| Compound | Space group | Case | Theory | Remark | Result | experimental value |
|---|---|---|---|---|---|---|
| Sc4Pd2CuIn | R-3m | neutral In-on-Pd antisite, 32-atom cell | PBEsol | - | electronic density of states near the Fermi level (within about 0.4 eV) 0.770 states/eV per atom | - |
| Co$_{4}$NiCu | #156 | (11$\bar{2}$0) surface plane, film thickness 6.1 Å | HSE06 | doubtful: the run may have ended in a false, metastable or unconverged electronic or spin state | electronic density of states near the Fermi level (within about 0.2 eV) 0.195 states/eV per atom; DOS spin polarization near E$_{F}$ 30.74 %; maximum local spin moment 2.106 μB | - |
| LaBiO$_{3}$ | #148 | (0001) surface plane, film thickness 9.9 Å | SevenNet-l3i5 (machine-learned potential) | - | surface energy γ 0.78 J/m^2 | - |
| Sr$_{2}$IrAuIn$_{4}$ | #38 | neutral indium monovacancy (V$_\text{In}$) (12-fold site), 32-site supercell, all Δμ = 0 relative to the elemental phases | HSE06 | doubtful: it includes the strain energy of another functional's geometry | defect formation enthalpy ΔH$_{f}$ 1.81 eV | - |
| Mg3CdSe4 | P-43m | neutral Se vacancy, 32-atom cell, from the pure elements | AM05 | doubtful: it includes the strain energy of another functional's geometry | defect formation enthalpy ΔH$_{f}$ 3.45 eV | - |
| SnS2 | I41/amd | C substituting for S, 1 in 16 | HSE06 | - | calculated maximum bandgap in the neighbourhood of the Fermi energy 1.275 eV; calculated gap between the highest occupied and lowest unoccupied levels 1.275 eV | undoped SnS2 (P-3m1): band gap 2.34 eV (indirect absorption edge at 5-300 K) |
| La2Pt4AlSi3 | C222 | neutral Al interstitial, 30-atom cell, from the pure elements | GAM | doubtful: it includes the strain energy of another functional's geometry | defect formation enthalpy ΔH$_{f}$ 2.76 eV | - |
| CaAu$_{6}$Si$_{2}$ | #123 | neutral silicon antisite on the gold site (Si$_\text{Au}$) (8-fold site), 36-site supercell, all Δμ = 0 relative to the elemental phases | r2SCAN | - | defect formation enthalpy ΔH$_{f}$ 0.89 eV | - |
| Sc$_{2}$CuAuGa$_{2}$ | #26 | - | LDA | doubtful: it includes the strain energy of another functional's geometry | formation enthalpy -0.65 eV/atom | - |
| ZrGeO$_{4}$ (zirconium germanate) | #141 | - | PBEsol | - | formation enthalpy -2.61 eV/atom | - |
| La$_{8}$P$_{4}$S$_{3}$ | #12 | - | PBEsol | - | electronic density of states near the Fermi level (within about 0.4 eV) 0.590 states/eV per atom | - |
| Ni$_{4}$Au | #12 | - | r2SCAN | - | electronic density of states near the Fermi level (within about 0.4 eV) 1.150 states/eV per atom; DOS spin polarization near E$_{F}$ -73.02 %; isotropic shear modulus μ (Hill approximation) 71.66 GPa; Hill-averaged Young's modulus 191.3 GPa; maximum local spin moment 0.804 μB; Poisson's ratio (Voigt–Reuss–Hill average) 0.335 | - |
| Zr3Mn3Ge2Si | - | (10-10) film, about 11 Å thick (on the ordered crystal's own axes), with Sn for the outermost Ge | PBEsol | - | magnetic moment 0.68 Bohr magnetons per atom | - |
| VCo2Si3 | R3m | - | HSE06 | - | electronic density of states near the Fermi level (within about 0.4 eV) 0.299 states/eV per atom | - |
| ZrPdIn$_{2}$ | #63 | (010) surface plane, film thickness 10.4 Å | r2SCAN | - | E$_{vac}$ − E$_{F}$ 3.89 eV | - |
| Ba$_{3}$Pd$_{4}$Au$_{4}$ | #121 | neutral hydrogen interstitial (H$_\text{i}$), calculated in a cell of 33 atoms | PBEsol | - | electronic density of states near the Fermi level (within about 0.4 eV) 0.220 states/eV per atom | - |
| La2RhSe | R-3m | - | PBEsol | without LO-TO splitting | highest phonon wavenumber at q = 0 (without LO–TO splitting) 154 1/cm | - |
| HfZrTaSi$_{6}$ | #3 | neutral zirconium monovacancy (V$_\text{Zr}$), 36-site supercell, all Δμ = 0 relative to the elemental phases | HSE06 | doubtful: it includes the strain energy of another functional's geometry | defect formation enthalpy ΔH$_{f}$ 4.86 eV | - |
| δ′-SrSiO3 | P21/c | Ge substituting for Si (site 1 of 2), 1 in 8 | PBE0 | - | calculated maximum bandgap in the neighbourhood of the Fermi energy 6.949 eV; calculated gap between the highest occupied and lowest unoccupied levels 6.949 eV | - |
| MgZrSi$_{2}$O$_{7}$ | #5 | neutral copper interstitial (Cu$_\text{i}$), calculated in a cell of 33 atoms | LDA+U | - | net spin magnetization integrated over the cell 0.926 μB; maximum local spin moment 0.587 μB | - |
| Hf$_{2}$ZrSe$_{4}$Te$_{2}$ | #8 | sheet, number of layers: 1 | rev-vdW-DF2 | - | formation enthalpy -1.09 eV/atom | - |
| Mg$_{4}$Ta$_{3}$MnN$_{8}$ | #166 | phosphorus replacing nitrogen (P$_\text{N}$) (next to 3 Mg and 3 Ta), substitution level 1/16 | HSE06 | doubtful: it includes the strain energy of another functional's geometry | substitution energy E$_{sub}$ 3.63 eV | - |
| orthorhombic antimony selenide | #62 | sheet, number of layers: 1 | r2SCAN+rVV10 | - | ionisation energy 5.39 eV | Sb2Se3 (orthorhombic, Pbnm setting, Pnma): ionisation energy 5.13 eV ((100) face, XPS valence band edge and secondary electron cut-off) |
| HfTi$_{2}$N$_{3}$ | #129 | neutral titanium antisite on the hafnium site (Ti$_\text{Hf}$), 48-site supercell, all Δμ = 0 relative to the elemental phases | PBEsol | - | defect formation enthalpy ΔH$_{f}$ -0.22 eV | - |